Simulation summary

[HSE06@PBE] InSbSeTe2, freestanding sheet: calculated E_g = 1.01 eV
[PBE] CoMnTe2 [P-3m1, no. 164]: calculated E_g = 0.00 eV
[PBEsol] defect chalcopyrite CdIn2Te4 [I-4, no. 82], -0.8% [001] uniaxial strain: calculated E_g = 0.82 eV [measured: unstrained CdIn2Te4 (I-4): band gap = 1.26 eV]
[PBE] Ca2MgH4Sb2O10 [P-1, no. 2]: calculated E_g = 2.83 eV
[PBE0] KNaFeF4 [I4mm], at 6 GPa: calculated E_g = 4.22 eV
[HSE06] SrSnTi2O6 [I-42m, no. 121]: calculated E_g = 2.28 eV
[HSE06] ZrGe2SiO8 [C2, no. 5], C2 ordering, 100% unlike pairs: calculated E_g = 6.28 eV
[PBE] CdMnTe2 [Cmmm, no. 65], under biaxial strain of +2% in the (100) plane, other dimensions fixed: calculated E_g = 0.00 eV [measured: unstrained CdMnTe2 (alloy, F-43m): band gap = 2.2 eV (293 K, optical absorption edge)]